DFT results

## Cs2 Na1 P1 (P6$_3$/mmc)
vdW-DF3-opt2 results
mean electron mass: 0.15 m_e

## Ag1 Cl6 Fr1 K1 La1 (F-43m)
r²SCAN results
mean electron mass: 0.74 m_e

## Al5 As4 In1 P2 (P3m1), -0.5% equibiaxial strain in (0001)
r²SCAN results
mean electron mass: 0.34 m_e

## S6 Sn2 Te1 (P-31m)
TASK results
mean electron mass: 0.65 m_e

## Be1 Mg3 S2 Te2 (R3m)
optB88-vdW results
mean electron mass: 0.25 m_e

## As1 F3 S1 (Pnma)
r2SCAN+D3(BJ) results
mean electron mass: 2.05 m_e

## Al4 As2 Ga1 Sb3 (I-4m2), -1.5% equibiaxial strain in (001)
r2SCAN+D4 results
mean electron mass: 0.20 m_e

## Br1 F2 Na1 (R-3m), under 10 GPa pressure
GGA-PBEsol results
mean electron mass: 0.73 m_e

## Ge7 S2 Se1 Te4 (R3m), +1.6% equibiaxial strain in (0001)
vdW-DF-C09 results
mean electron mass: 0.25 m_e

## Cu2ZnCdGa2S6 (P1), -2.4% biaxial strain in the (001) plane
r2SCAN+D3(BJ) results
mean electron mass: 0.18 m_e

## Y3GaO6 (Cmc21), +2.4% uniaxial strain along [100]
HSE results
mean electron mass: 0.46 m_e

## O3 Sr1 Ti1 (I4/m), +1% equibiaxial strain in (001)
GGA-PBEsol results
remark: doubtful
mean electron mass: 1.85 m_e
observed: O3 Sr1 Ti1 (Pm-3m): electron mass 1.8 mₑ (roughly, a density-of-states mass, at light doping, below 9 K, from the electronic specific heat, on Nb-doped single crystals)

## wurtzite-derived Mg$_2$PN$_3$, -2.4% equibiaxial strain in (100)
mBEEF results
mean electron mass: 0.42 m_e

## Hg3Zn2S5 (R3m)
r²SCAN results
mean electron mass: 0.07 m_e

## Hg1 Mg3 Te8 Zn4 (P3m1)
GGA-PBEsol results
mean electron mass: 0.08 m_e

## Al3 Nb1 O7 (Pnma)
r²SCAN results
remark: doubtful
mean electron mass: 2.80 m_e

## C$_6$H$_{12}$N$_2$S$_4$ (P-1), under 4 GPa pressure
HISS results
mean electron mass: 0.47 m_e

## Al4 S2 Si1 Sn1 (I-4)
mBJ results
mean electron mass: 0.41 m_e

## SrZrO3 (Pnma), +2% biaxial strain in the (100) plane
HSE results
mean electron mass: 0.62 m_e

## Ca1 Cd1 O1 S1 (P6$_3$mc), uniaxial strain ∥ [0001]: +1.5%
DFT-LDA results
mean electron mass: 0.25 m_e

## MgPb3S2Se2 (R-3m)
HSE results
mean electron mass: 0.26 m_e

## CH$_4$ (I-43m), under 1.5 GPa pressure
vdW-DF results
mean electron mass: 0.66 m_e

## Al1 Br4 Cu1 (I-4)
r²SCAN results
mean electron mass: 0.36 m_e

## ZnGaAlS4 (I-4), +2.4% biaxial strain in the (001) plane
r2SCAN+rVV10 results
mean electron mass: 0.26 m_e